First-principles data

BLYP predicts that Ba2HfTaO6 (P4/mmm) has a density of states within about 0.2 eV of the Fermi energy of 0.237 states/eV per atom.
PET-OMat-S (machine-learned potential) gives Y2PdMn3Sn4 (P-4m2) a softest optical mode frequency at q = 0 (negative if unstable) of 25.74 cm⁻¹.
PBEsol gives LiAs3O8 (C2/m, #12) (-1.5% biaxial strain in the (001) plane) a cell volume per atom of 11.8 Å³ per atom.
SevenNet-l3i5 (machine-learned potential) gives CuAuSn (I4/mmm, #139) (+1.2% uniaxial strain along [100]) a cell volume per atom of 18.9 Å³ per atom.
HSE03+SOC predicts that RhGa2Al6 (P-62m, #189) has a calculated band-gap energy of 0.00 eV.
r2SCAN gives MgTaCo2 (Fm-3m, #225) a cell volume per atom of 13.5 Å³ per atom.
DSH predicts that molybdenum ditelluride (P-6m2, #187) (at 2 GPa) has an E_onset (α = 10 μm⁻¹) of 1.674 eV, a reflectance (589 nm) of 46.79 %, a 589 nm extinction coefficient of 1.524, a n at 193 nm of 1.204 and a 193 nm extinction coefficient of 2.019. Experimentally, MoTe2 (2H, P63/mmc) at ambient pressure has a refractive index of 4.84 (at 1550 nm, in the basal plane, spectroscopic ellipsometry).
PBEsol+DMFT predicts that VFeCoAg (Pmmm, #47) has a largest paramagnetic-state d-shell local moment at long times of 0.977 Bohr magnetons, a maximum equal-time d-shell moment of 2.040 Bohr magnetons and a quasiparticle mass enhancement factor m*/m_b of 2.133.
PET-OMat-S (machine-learned potential) gives CrV2NbN4 (I-4m2, #119) a formation enthalpy of -0.83 eV per atom.
PET-OMat-S (machine-learned potential) predicts that U2RhCd8 (P4/mmm, #123) has a cell volume per atom of 23.8 Å³ per atom.
DD-RSH-CAM predicts that Al4P3Sb (P-4m2, #115) has a calculated band-gap energy of 1.31 eV.
r2SCAN predicts that In3GaBN5 (R3m, #160) has a mass per unit volume of 6.380 g/cm^3, a mean nearest-neighbour distance of 1.927 Å, a lattice parameter a of 3.307 Å, a unit-cell parameter c of 40.80 Å and a N-site bond distance averaged over the first neighbor shell of 2.040 Å.
r2SCAN+rVV10 gives Mn4ZnGaN2 (P-6m2, #187) a cell volume per atom of 11.2 Å³ per atom.
PBEsol predicts that MnFe3 (Pmma) has a calculated band-gap energy of 0.00 eV.
evGW0@r2SCAN predicts that Bi2SiN2O2 (P-3m1) has a calculated band-gap energy of 1.90 eV.
HSE06 gives Co3Pd2Ni3 (P3m1) a density of states within about 0.2 eV of the Fermi energy of 0.403 states/eV per atom, a spin polarization P close to the Fermi level of -43.91 % and a largest on-site spin moment of 2.156 Bohr magnetons.
OFR2 gives YAuOS (Cmme, #67) (-1% biaxial strain in the (001) plane) a directional harmonic mean hole mass ⟨1/m_h*⟩⁻¹ of 0.282 m0, a strain energy per atom of 2.027 meV per atom and an average of the two in-plane principal stresses (tension taken as positive) of -1.865 GPa.
rev-vdW-DF2 predicts that W2MoSe6 (P-6m2) (at 1.5 GPa) has a calculated direct gap E_g,dir of 1.327 eV.
r2SCAN+D3(BJ)-ATM gives Sn2SSe3 (C2/m, #12) (C2/m order with 46% unlike pairs) a directional harmonic mean hole mass ⟨1/m_h*⟩⁻¹ of 0.665 m0 and an energy relative to the Cm ordering with 50% unlike pairs of 0.165 meV per atom.
PBEsol predicts that Mn2Pt3Ni3 (Cm, #8) (remark: not the ground state) has a formation enthalpy of 0.00 eV per atom.
PBEsol gives TiFe2Zn (P4/mmm, #123) (remark: doubtful; without LO-TO splitting) a highest-frequency Γ mode without LO–TO splitting of 284 cm⁻¹.
PBEsol gives Mo3Au (Pm-3n, #223) a density of states within about 0.2 eV of the Fermi energy of 0.689 states/eV per atom.
PBEsol predicts that WV2C (Cmcm, #63) (+1% uniaxial strain along [100]) has a density of states within about 0.2 eV of the Fermi energy of 0.480 states/eV per atom, a strain energy per atom of 1.222 meV per atom and a tension-positive uniaxial stress of 3.606 GPa.
PBEsol gives Ta3HgN (Cmcm) a density of states within about 0.2 eV of the Fermi energy of 0.463 states/eV per atom, an arithmetic mean of the Voigt and Reuss shear moduli of 73.44 GPa, an isotropic Young's modulus in the Voigt–Reuss–Hill (VRH) scheme of 198.3 GPa, a VRH Poisson's ratio of 0.350, an isotropic aggregate V_P of 4.402 km s⁻¹ and a v_t (polycrystal) of 2.113 km s⁻¹.
r2SCAN predicts that ScSeO (P-1, #2) (remark: doubtful) has an isotropic aggregate V_P of 4.283 km s⁻¹.
r2SCAN+rVV10 predicts that NbInF3 (Pm-3m, #221) (remark: doubtful: a missing or small moment may come from starting with too little spin, or none) has a calculated band-gap energy of 0.00 eV.
PET-OMat-S (machine-learned potential) gives Ag2CdSnSTe3 (Cm, #8) (Cm order with 50% unlike pairs) a cell volume per atom of 32.2 Å³ per atom.
PBEsol predicts that Pt4Cu3 (I4/mmm, #139) (on the lattice of Au4Cu3) has a density of states within about 0.2 eV of the Fermi energy of 1.237 states/eV per atom, an arithmetic mean of the Voigt and Reuss shear moduli of 31.89 GPa, an isotropic Young's modulus in the Voigt–Reuss–Hill (VRH) scheme of 89.12 GPa, a c11 of 164.2 GPa, a c12 of 123.3 GPa and a c13 of 143.6 GPa.
HSE12s predicts that Si2CGe (Pmc21) has a calculated band-gap energy of 0.00 eV.
PBEsol gives B5P2AsSb2 (P1, #1) (P1 order with 44% unlike pairs) an E − E(C2 ordering) of 7.547 meV per atom.
r2SCAN gives Sc2Ag2Cu2InGa (P-4m2, #115) (remark: doubtful: the k-mesh, or the interpolation on it, may be too coarse) a lattice parameter a of 4.554 Å and a unit-cell parameter c of 6.510 Å.
HSE06 predicts that Be2GeSiAs4 (P1, #1) has a cell volume per atom of 19.3 Å³ per atom.